According to SevenNet-l3i5 (machine-learned potential), wurtz-stannite MgCu₂SiS₄ (under biaxial strain of +1% in the (001) plane) has an elastic strain energy of 1.443 meV atom⁻¹ and a mean in-plane stress σ∥ (positive = tensile) of 1.208 GPa. At the PBEsol level, ordered InP₀.₈₇₅Sb₀.₁₂₅ (space group P4̄m2) shows a bulk modulus of 63 GPa. According to MEAM (force field), FePd (space group R-3m) has an average volume per atom of 14 Å³ per atom. According to r2SCAN, VCu3 (space group P4/mmm) has an average volume per atom of 12 Å³ per atom. At the HSE06 level, Zn₃STe₂ (space group P3m1) shows an a of 4.176 Å, a c-axis lattice parameter of 20.55 Å, a mass per unit volume of 5.171 g/cc, an average nearest-neighbor distance of 2.501 Å, a shortest S–X distance (X in the first shell) of 2.346 Å and a maximum first-shell bond length around sulfur of 2.492 Å. At the HSE06 level, CdGeZn₂O₄ (space group P2/m) shows a calculated direct band gap of 2.567 eV and a median optical transition energy of 6.269 eV. According to HSE06, Sr2CuCrO3S (space group Pmmn) (spins parallel) has a maximum site-projected spin moment of 2.766 Bohr magnetons. At the rigid-ion Morse (force field) level, Ba₄Ge₃O₁₀ (space group I4/mmm) shows a bulk modulus of 146 GPa. According to PBEsol, MgAgAlSe₃ (space group Cm) (ε_[010] = -2%, uniaxial) has a CBM effective mass of 0.14 mₑ. At the PBEsol level, Ni₃Cu₂Al (space group C2/m) shows a lowest zone-center optical phonon frequency (negative if imaginary) of 137.8 cm^-1. When Sr2CuWO6 (I4/m) is measured, the ordered moment is 0.57 μB (for Cu, at 3 K, by neutron diffraction, on a powder). At the HSEsol level, Sr2CuWO6 (space group C2/m) shows a maximum site-projected spin moment of 0.764 Bohr magnetons. At the HSE06+D3 level, C₁₀H₈Br₂F₂Sb₂Pt (space group P1̄) (under biaxial strain of +1% in the (100) plane) shows a calculated E_gap of 0.9 eV. At the LDA level, BiS2 (space group C2/m) shows a calculated direct band gap of 1.154 eV. In the lab, Co2B (I4/mcm) shows an ordered moment of 0.8 μB (tetragonal CuAl2-type, for Co). At the HSE12s level, dicobalt boride (space group I4/mcm) (remark: doubtful: it relaxed to a cell whose proportions differ from the given one's by over 8%) shows an electronic DOS in a window of about ±0.2 eV centered on the Fermi energy of 0.217 states/eV per atom, a spin polarization near EF of -25.54 % and a maximum site-projected spin moment of 2.009 Bohr magnetons. According to PBEsol+DMFT, Zr₆RuRh (space group I4/mmm) has a largest lasting magnetic moment of any d shell in the paramagnetic regime of 0.102 Bohr magnetons, a largest unscreened (instantaneous) d-shell local moment of 1.486 Bohr magnetons and a quasiparticle mass renormalisation of 1.040. According to SCAN, CsCrTe₂ (space group R3m) (at 1 GPa) has a maximum site-projected spin moment of 3.040 Bohr magnetons.